The (100) surface plane of ordered InTe₀.₅S₀.₅ (Pmn2₁, #31) (thickness t = 4.2 Å) was studied in DFT-PBEsol, where its EA equals 4.39 eV. Within DFT (LDA), an isolated sheet of Janus SnSSe (P3m1, #156) (1 monolayer) (remark: doubtful) is found to have an EA of 5.69 eV. An isolated sheet of MoSeTe (P3m1, #156) (1 monolayer) was studied in DFT-HSE06 (remark: doubtful), where its EA equals 4.01 eV. In experiments on GaSe (phase not stated), the electron affinity is 3.35 eV. Within DFT-r2SCAN, an isolated sheet of 2H ε-GaSe (1 monolayer) is found to have an EA of 3.62 eV. Within DFT-PBE, the (001) surface plane of orthorhombic perovskite ZrBaS₃ (thickness t = 14.1 Å) is found to have an EA of 4.62 eV. The (010) surface of TiSiN2O (Cc) (11.6 Å film) was studied in DFT-PBEsol, where its EA equals 3.34 eV. Within rev-vdW-DF2, an isolated sheet of ordered W₀.₅Mo₀.₅Te₂ (Pmma, #51) (3 monolayers) is found to have an EA of 4.06 eV. The (100) surface plane of orthorhombic ZnGeN₂ (thickness t = 8.2 Å) was studied in revPBE+D3(BJ), where its EA equals 4.24 eV. A (001) slab of ScN (thickness ≈ 11 Å, In substituted for the outermost Sc) was studied in LAK, where its EA equals 3.15 eV. The In_{Bi} (q = 0) defect in a sheet of InBiSe₃ (35-atom host supercell) was studied in HSE06@PBE (remark: doubtful), where its EA equals 4.45 eV. In experiments on the (110) surface of GaP (F-43m), the electron affinity is 3.74 eV ((110) face, photoemission ionisation energy less the band gap). The (110) surface of zinc-blende GaP (F-43m) (3.8 Å film) was studied in PBE+D3, where its EA equals 3.73 eV. An isolated sheet of PtHfSSe₃ (Pm, #6) (2 monolayers) was studied in DFT (LDA) (remark: doubtful), where its EA equals 5.02 eV. The (112̄0) surface plane of ZnCdSSe (R3m, #160) (thickness t = 10.0 Å) was studied in DFT-r2SCAN, where its EA equals 4.01 eV. The (101̄0) surface plane of ordered Mg₀.₅Zn₀.₅O (R3̄m, #166) (thickness t = 5.2 Å) was studied in rSCAN, where its EA equals 3.12 eV. A sheet of WS2 was studied in PBE+SOC, where its EA equals 3.79 eV. The (010) surface plane of ordered Sc₀.₅Al₀.₅N (Pmmn, #59) (thickness t = 4.4 Å) was studied in DFT (LDA), where its EA equals 2.77 eV. An isolated sheet of ordered GaSe₀.₅S₀.₅ was studied in DFT-HSE06 (remark: doubtful), where its EA equals 3.32 eV. Within rSCAN, the (0001) surface plane of hexagonal-diamond Ge (P6₃/mmc, #194) (16.7 Å slab, dangling bonds saturated with H) is found to have an EA of 4.31 eV. In experiments on TiO2 (phase not stated), the electron affinity is 4.2 eV (approximate, solar cell photoanode). The (010) surface plane of TiO₂ (Pnma, #62) (thickness t = 7.5 Å) was studied in DFT-PBE, where its EA equals 4.33 eV. An isolated sheet of AsSbBr₃I₃ was studied in WC (remark: doubtful), where its EA equals 4.22 eV. The (112̄0) surface plane of ordered Sn₀.₅Ge₀.₂₅Si₀.₂₅ (R3m, #160) (4.2 Å slab, dangling bonds saturated with H) was studied in DFT (LDA), where its EA equals 3.47 eV. Within HSE06@PBE, the (101̄0) surface plane of 2H-AlP (thickness t = 16.6 Å) is found to have an EA of 3.58 eV. The (010) surface of Ge5STe4 (Cm) (8.2 Å film) was studied in DFT (LDA), where its EA equals 4.21 eV. The (100) surface plane of ordered SnS₀.₅Se₀.₅ (Pmn2₁, #31) (thickness t = 6.2 Å) was studied in DFT (LDA), where its EA equals 4.58 eV.